As measured, Eu3Fe5O12 (Ia-3d) has a volume of 12.20 Å³/atom (diffraction). europium iron garnet (Eu3Fe5O12) (Ia-3d, No. 230) was studied in r2SCAN, where its volume per atom equals 12.2 A^3/atom.
Experiment gives GaCl3 (C2/m) a volume of 29.31 Å³/atom (diffraction). gallium trichloride (GaCl3) (C2/m, No. 12) was studied in r2SCAN0, where its volume per atom equals 31.1 A^3/atom.
Experiment gives CdSe (P63mc) a volume of 28.05 Å³/atom (diffraction). Within PBEsol, at 300 K with vibrations, on the crystal relaxed again in that, hexagonal cadmium selenide is found to have a volume per atom of 28.3 A^3/atom.
(NH4)6Sb4(SO4)3F12 (P3) was studied in revPBE (remark: it relaxed far from the starting structure), where its volume per atom equals 14.2 A^3/atom.
Experimentally, HfB2 (P6/mmm) has a volume of 9.90 Å³/atom (diffraction). Within BEEF-vdW, hexagonal hafnium diboride is found to have a volume per atom of 10.0 A^3/atom.
As measured, EuTe (Fm-3m) has a volume of 35.68 Å³/atom (diffraction). Within HSE06, rock-salt EuTe (Fm-3m) is found to have a volume per atom of 36.5 A^3/atom.
When AgGaS2 (I-42d) is measured, the volume is 21.30 Å³/atom (diffraction). Within BEEF-vdW, chalcopyrite AgGaS2 (I-42d) is found to have a volume per atom of 22.7 A^3/atom.
In experiments on MgS (Fm-3m), the volume is 17.61 Å³/atom (diffraction). Within HSE06, zincblende magnesium sulfide is found to have a volume per atom of 22.7 A^3/atom.
Measurements on Nb3Br8 (R-3m) find a volume of 25.64 Å³/atom (diffraction). beta-triniobium octabromide was studied in PBE+D3, where its volume per atom equals 25.2 A^3/atom.
Experimentally, Fe4N (P-43m) has a volume of 10.89 Å³/atom (diffraction). Within vdW-DF-cx, antiperovskite tetrairon nitride is found to have a volume per atom of 10.4 A^3/atom.
Experimentally, CuCl (F-43m) has a volume of 19.90 Å³/atom (diffraction). Within r2SCAN-L, zinc-blende copper(I) chloride (F-43m, No. 216) is found to have a volume per atom of 19.4 A^3/atom.
Measurements on CsSmCdSe3 (Cmcm) find a volume of 31.66 Å³/atom (153 K, diffraction). Within r2SCAN-L, CsSmCdSe3 (Cmcm) is found to have a volume per atom of 32.7 A^3/atom.
In the lab, MgIn2S4 (Fd-3m) shows a volume of 21.80 Å³/atom (diffraction). magnesium indium sulfide (MgIn2S4) (Imma, No. 74) was studied in PBE, where its volume per atom equals 22.8 A^3/atom.
In experiments on YGa2 (P6/mmm), the volume is 21.10 Å³/atom (diffraction). Within PBE+D3, YGa2 intermetallic (P6/mmm, No. 191) is found to have a volume per atom of 20.3 A^3/atom.
Experiment gives Bi2Se3 (R-3m) a volume of 28.38 Å³/atom (diffraction). rhombohedral bismuth(III) selenide (R-3m, No. 166) was studied in MACE-MPA-0 (a learned potential that was trained on PBE), at its own relaxed structure and not DFT's, where its volume per atom equals 31.1 A^3/atom.
Measurements on NiTiO3 (R-3) find a volume of 10.08 Å³/atom (diffraction). ilmenite nickel(II) titanate (R-3, No. 148) was studied in HSE06+D3 (remark: D3 may have made this false), where its volume per atom equals 9.8 A^3/atom.
Experiment gives Tb3Fe5O12 (Ia-3d) a volume of 12.02 Å³/atom (diffraction). terbium iron garnet (Tb3Fe5O12) was studied in B3LYP, where its volume per atom equals 12.2 A^3/atom.
As measured, Cs2NaBiCl6 (Fm-3m) has a volume of 31.87 Å³/atom (298 K, diffraction). Cs2NaBiCl6 (Fm-3m) was studied in r2SCAN0, where its volume per atom equals 32.0 A^3/atom.
When BiSbO4 (C2/c) is measured, the volume is 12.86 Å³/atom (293 K, diffraction). Within revPBE+D3, kyawthuite (bismuth antimonate) is found to have a volume per atom of 13.1 A^3/atom.
Experimentally, SrC2 (I4/mmm) has a volume of 19.09 Å³/atom (diffraction). Within revPBE+D3, tetragonal strontium carbide is found to have a volume per atom of 18.9 A^3/atom.
Experiment gives IrAs2 (P21/c) a volume of 17.34 Å³/atom (diffraction). iridarsenite (iridium diarsenide) (P21/c, No. 14) was studied in optB88-vdW, where its volume per atom equals 18.1 A^3/atom.
When NdB4 (P4/mbm) is measured, the volume is 10.56 Å³/atom (diffraction). Within r2SCANh, neodymium tetraboride (NdB4) (P4/mbm, No. 127) is found to have a volume per atom of 10.8 A^3/atom.
Measurements on Al2O3 (R-3c) find a volume of 8.48 Å³/atom (diffraction). α-aluminum oxide was studied in PBEsol, where its volume per atom equals 8.6 A^3/atom.
In experiments on Bi3O4Cl (C2/c), the volume is 18.66 Å³/atom (293 K, diffraction). Within BEEF-vdW, Bi3O4Cl (C2/c, No. 15) is found to have a volume per atom of 20.3 A^3/atom.